Within DFT-r2SCAN, the niobium silicide Nb$_{21}$Si$_8$ (space group P4/mbm) (no spin) is found to have a formation energy of -0.5 eV/atom.
Within DFT-r2SCAN, the iron tin germanide Fe$_3$Sn$_6$Ge (space group C2/m) is found to have a shear modulus of 30 GPa and a Young's modulus of 77 GPa.
Within DFT-HSE06, the sodium lead samarium oxide NaPbSmO$_4$ (space group P4$_1$22) is found to have a volume of 16 Å³/atom.
Within AFQMC on the volume (with the RPA's size correction), orthorhombic BeSiN2 (space group Pna21) is found to have a volume by AFQMC of 8.37 Å³ per atom, a correction by AFQMC to the volume of 0.5 % and a bulk modulus by AFQMC of 231 GPa. In experiments on it, the volume is 8.36 Å³/atom (diffraction).
Within DFT-r2SCAN, the Cr-Rh-Sn compound CrRhSn$_2$ (space group R$\bar{3}$m) is found to have a net magnetic moment of 0.0 μB/atom.
the nickel oxide Ni$_5$O$_6$ (space group C2/m) was studied in r2SCAN+U (remark: the magnetic order is undecided), where its largest atomic moment equals 1.66 μB, its magnetisation equals 0.22 T and its lead of parallel spins over the best other order equals -46 meV per magnetic atom.
Within r2SCAN+rVV10, CuO$_6$Sc$_2$Te (space group Pca2$_1$) (remark: the magnetic order is undecided) is found to have a largest atomic moment of 0.65 μB, a magnetisation of 0.10 T and a lead of parallel spins over the best other order of 0.0 meV per magnetic atom.
Zn2CrS4 (space group P21/m) was studied in r2SCAN+rVV10, where its density equals 3.85 g/cm³, its energy above competing phases equals 74 meV/atom and its cohesive energy equals 3.66 eV/atom.
MnPd5 (space group P6/mmm) was studied in DFT-r2SCAN, where its shear modulus equals 48 GPa and its Young's modulus equals 129 GPa.
RuPoBr6 (space group P-31c) was studied in HSE06+D3, where its volume equals 29 Å³/atom.
the zinc manganese tin oxide Zn$_2$MnSnO$_6$ (space group R3) was studied in r2SCAN+U+rVV10, where its density equals 6.47 g/cm³ and its energy above competing phases equals 75 meV/atom.
the V-Pt-Al compound VPt$_2$Al$_3$ (space group R$\bar{3}$m) was studied in DFT-r2SCAN, where its density equals 9.43 g/cm³, its energy above competing phases equals 26 meV/atom, its cohesive energy equals 5.37 eV/atom and its states at Fermi level equals 0.31 per eV per atom.
the titanium copper phosphide TiCu$_3$P$_2$ (space group P$\bar{3}$m1) was studied in r2SCAN+rVV10, where its volume equals 13 Å³/atom.
Within HSE06 fit to orders, NiFe$_2$O$_4$ (NFO) (space group C2/m) (transition: either) is found to have a Curie-Weiss temperature by the fit to orders in HSE06 of -893 K.
MoO$_5$Si (space group P4/n) was studied in DFT-HSE06, where its calculated least direct gap equals 4.01 eV.
the Ti-Mn-Ir compound Ti$_2$MnIr (space group Fm$\bar{3}$m) was studied in DFT-r2SCAN, where its net magnetic moment equals 0.0 μB/atom.
Within DFT-r2SCAN, the potassium manganese phosphide KMn$_2$P$_2$ (space group I4/mmm) is found to have a density of 3.36 g/cm³, an energy above competing phases of -36 meV/atom, a cohesive energy of 3.49 eV/atom and a states at Fermi level of 0.33 per eV per atom.
Within HSE06+D3, the indium tantalum sulfide InTaS$_4$ (space group P2/c) is found to have a volume of 21 Å³/atom.
Within DFT-r2SCAN, Fe$_2$As (diiron arsenide) (space group Amm2) is found to have a formation energy of 0.0 eV/atom.
Within DFT-HSE06, GeTcO4 (space group I41md) is found to have a calculated band gap of 1.9 eV.
Within DFT-r2SCAN, the (10$\bar{1}$7) C$_2$N$_7$NbTa$_2$Zr$_6$ surface (space group R3m) is found to have a surface energy of 2.1 J/m2.
Within DFT-r2SCAN, the (0001) surface of rubidium mercury phosphide Rb$_2$HgP (space group R$\bar{3}$m) is found to have a surface energy of 0.2 J/m2.
Within DFT-r2SCAN, the Mo-Pd-Cu compound Mo$_2$PdCu (space group P2$_1$) is found to have a formation energy of 0.0 eV/atom.
Ag2TeO2 (space group Pc) was studied in r2SCAN+rVV10, where its volume equals 16 Å³/atom.
NaNiPO$_4$ (sodium nickel phosphate) (space group Fdd2) was studied in DFT-HSE06, where its calculated band gap equals 4.7 eV.
Cu$_3$O$_3$Si (space group P1) was studied in DFT-r2SCAN, where its net magnetic moment equals 0.0 μB/atom.
α-silver gallium oxide (space group R$\bar{3}$m) was studied in DFT-HSE06, where its calculated least direct gap equals 3.47 eV and its calculated band gap with spin-orbit coupling equals 2.04 eV. As measured, it has an optical gap of 2.4 eV (powder, optical onset). As measured, AgGaO2 (β, Pna21) has a band gap of 2.1 eV.
Within DFT-HSE06, ordered Cs$_{1.5}$Na$_{0.5}$RuO$_4$ (space group P$\bar{3}$m1) is found to have a calculated least direct gap of 2.64 eV.
Within r2SCAN+rVV10, the zinc cobalt telluride Zn$_3$CoTe$_4$ (space group P$\bar{4}$m2) is found to have a largest atomic moment of 2.24 μB, a magnetisation of 0.00 T and a lead of parallel spins over the best other order of -140 meV per magnetic atom.
Within r2SCAN+rVV10, the aluminum niobium oxide Al$_2$NbO$_5$ (space group P$\bar{1}$) is found to have a formation energy of -3.1 eV/atom.
Within DFT-r2SCAN, ximengite (bismuth(III) phosphate) is found to have a formation energy of -2.1 eV/atom. In experiments on BiPO4 (monoclinic, P21/c), the formation enthalpy is -1173 kJ/mol.
LiMg2AlTe4 (space group I-42m) was studied in G0W0 with the Wannier-Mott model (from r2SCAN) (remark: with the binding by the Wannier-Mott model), where its calculated optical gap by G0W0 and the Bethe-Salpeter equation equals 3.97 eV and its energy of the lowest direct exciton by G0W0 and the Bethe-Salpeter equation equals 3.97 eV.